First-principles data

Mg2Zn (P-62m)
functional: r2SCAN meta-GGA
enthalpy of formation: -0.1 eV atom⁻¹

YCaS2 (P4/mmm)
functional: r2SCAN meta-GGA
enthalpy of formation: -2.3 eV atom⁻¹

InZn2Nb (P4/mmm)
functional: r2SCAN meta-GGA
enthalpy of formation: -0.1 eV atom⁻¹

InRhY (Pnma)
functional: r2SCAN meta-GGA
enthalpy of formation: -0.8 eV atom⁻¹

IrPdSe6 (P-1)
functional: r2SCAN+rVV10
enthalpy of formation: -0.2 eV atom⁻¹

CrLi6H8 (Fm-3m)
functional: r2SCAN meta-GGA
enthalpy of formation: -0.4 eV atom⁻¹

AuFrI2Cl (I4/mmm)
functional: r2SCAN+rVV10
enthalpy of formation: -1.0 eV atom⁻¹

ScGdBr6 (C2)
functional: r2SCAN+rVV10
enthalpy of formation: -2.0 eV atom⁻¹

Sc3Cu2KSe6 (C2/m)
functional: r2SCAN meta-GGA
enthalpy of formation: -1.5 eV atom⁻¹

MnMgSbO6 (P-31c)
functional: r2SCAN+U
enthalpy of formation: -1.8 eV atom⁻¹

Ca4Pu3TiN8 (R-3m)
functional: r2SCAN meta-GGA
enthalpy of formation: -1.4 eV atom⁻¹

W4ThNa4O16 (I4_1/a)
functional: r2SCAN meta-GGA
enthalpy of formation: -2.6 eV atom⁻¹

Cu2ZnSnS4 (P-42m)
functional: r2SCAN meta-GGA
enthalpy of formation: -0.6 eV atom⁻¹
observed: Cu2ZnSnS4 (I-4): formation enthalpy = -467.6 kJ/mol, or -0.6058 eV/atom

CaMoO6Se (P-1)
functional: r2SCAN meta-GGA
enthalpy of formation: -2.1 eV atom⁻¹

Sc2Si (P-62m)
functional: r2SCAN meta-GGA
enthalpy of formation: -0.7 eV atom⁻¹

PuAcTe2 (R-3m)
functional: r2SCAN+rVV10
enthalpy of formation: -1.6 eV atom⁻¹

Ni2Mn3Nb(PO4)6 (P1)
functional: r2SCAN+U
enthalpy of formation: -2.3 eV atom⁻¹

Ga3In2Sr3 (Cmcm)
functional: r2SCAN meta-GGA
enthalpy of formation: -0.6 eV atom⁻¹

YAg2KBr6 (R3)
functional: r2SCAN+rVV10
enthalpy of formation: -1.4 eV atom⁻¹

Ba3Ce2ZrAs6 (C2/m)
functional: r2SCAN+rVV10
enthalpy of formation: -1.4 eV atom⁻¹

BiCu3Co4O12 (Im-3)
functional: r2SCAN+U
enthalpy of formation: -1.0 eV atom⁻¹

Pt2Pd9Sb (P4/mmm)
functional: r2SCAN meta-GGA
enthalpy of formation: -0.1 eV atom⁻¹

Ag6Au3In2 (C2/m)
functional: r2SCAN meta-GGA
enthalpy of formation: -0.1 eV atom⁻¹

SnAlPt2Ca (P4/nmm)
functional: r2SCAN meta-GGA
enthalpy of formation: -0.9 eV atom⁻¹